{"compound": "SiO2", "space_group": "Fddd, no. 70", "system": "+1% biaxial strain in the (001) plane", "method": "non-SCC DFTB (tight binding)", "atomic volume [Å³/atom]": 13, "experiment": "unstrained SiO2 (P3221): volume 12.58 Å³/atom (298 K, diffraction)"}
{"compound": "Pd3As", "space_group": "I-4, no. 82", "system": "+1% biaxial strain in the (001) plane", "method": "r²SCAN", "atomic volume [Å³/atom]": 15}
{"compound": "HfNb2CN2", "space_group": "C2/m, no. 12", "method": "GGA-PBEsol", "atomic volume [Å³/atom]": 11}
{"compound": "ordered Sn1.5Ge1.5N4", "space_group": "Pm, no. 6", "system": "-2.25% biaxial strain in the (001) plane", "method": "PET-OMat-S (machine-learned potential)", "atomic volume [Å³/atom]": 14}
{"compound": "orthorhombic Sb2Se3", "space_group": "Pnma, no. 62", "system": "-0.75% biaxial strain in the (100) plane", "method": "rev-vdW-DF2", "atomic volume [Å³/atom]": 27, "experiment": "unstrained Sb2Se3 (Pnma): volume 27.09 Å³/atom (diffraction)"}
{"compound": "CaZn2", "space_group": "P6/mmm", "system": "+2% biaxial strain in the (0001) plane", "method": "GGA-PBE", "atomic volume [Å³/atom]": 22}
{"compound": "wurtzite MgS", "space_group": "P63mc", "system": "started as wurtzite", "method": "DFT-LDA", "atomic volume [Å³/atom]": 22, "experiment": "MgS (Fm-3m): volume 17.61 Å³/atom (diffraction)"}
{"compound": "MoCrO3S3", "space_group": "Pm, no. 6", "system": "at 1.5 GPa", "method": "PBE+D3(BJ)", "atomic volume [Å³/atom]": 19}